Simulation summary

## Co₄Zn [No. 87], at a pressure of 16 GPa
r2SCAN results
mean atomic volume: 10.5 Å3/atom

## Au₂PdIn [No. 119]
r2SCAN+rVV10 results
mean atomic volume: 17.2 Å3/atom

## InAl₄P₅ [No. 160]
PBEsol results
mean atomic volume: 21.4 Å3/atom

## RuAu3 [P-6m2]
AM05 results
mean atomic volume: 16.1 Å3/atom

## Co4Ni4AsP3 [I4mm], at 2.5 GPa
r2SCAN+SOC results
mean atomic volume: 11.1 Å3/atom

## PbSn₃Se₂S₂ [No. 65]
r2SCAN results
mean atomic volume: 26.5 Å3/atom

## In₄Al₃NP₆ [No. 160]
r2SCAN results
mean atomic volume: 22.0 Å3/atom

## Cu₂SiS₂Se [No. 44]
PBEsol results
mean atomic volume: 18.1 Å3/atom

## copper aluminum oxide [No. 166]
r2SCAN results
mean atomic volume: 9.2 Å3/atom
expt.: volume 10.04 Å³/atom (diffraction)

## YScIn₂N₄ [No. 12]
PET-OMat-S+D3(BJ) (machine-learned potential) results
mean atomic volume: 12.7 Å3/atom

## Li₂MgCdBiSb [No. 25]
PBEsol results
mean atomic volume: 25.0 Å3/atom

## CaCuTeF [No. 129], -1.5% biaxial strain parallel to (001)
r2SCANh results
mean atomic volume: 18.6 Å3/atom

## BaFe2C2 [I4/mmm], -1.5% biaxial strain in the (001) plane
SOGGA results
mean atomic volume: 13.1 Å3/atom

## RbKTl₂Cu₄Te₄ [No. 12]
PBEsol results
mean atomic volume: 27.7 Å3/atom

## Cd2Ag3 [Immm], -4.5% uniaxial strain along [001]
PET-OMat-S (machine-learned potential) results
mean atomic volume: 18.9 Å3/atom

## YHfSbO₆ [No. 149]
SevenNet-0+D3(BJ) (machine-learned potential) results
mean atomic volume: 13.3 Å3/atom

## Pd₅Mg [No. 189]
PET-MAD-S 1.6 (machine-learned potential) results
mean atomic volume: 15.1 Å3/atom

## cubic dicalcium stannide
TM results
mean atomic volume: 35.1 Å3/atom

## PdAu₄Sn [No. 12]
LDA results
mean atomic volume: 17.1 Å3/atom

## Cu₂GaAlS₃Se [No. 1]
PBEsol results
mean atomic volume: 18.9 Å3/atom

## Nb₂MoCN₂ [No. 38]
r2SCAN+SOC results
mean atomic volume: 10.8 Å3/atom

## Ta₄NbW [No. 12], +0.8% biaxial strain parallel to (010)
r2SCAN results
mean atomic volume: 17.8 Å3/atom

## MnRu₂Sn [No. 225]
SevenNet-0 (machine-learned potential) results
remark: not the ground state
mean atomic volume: 15.2 Å3/atom

## W8NbMo [P-1]
BEEF-vdW results
mean atomic volume: 16.3 Å3/atom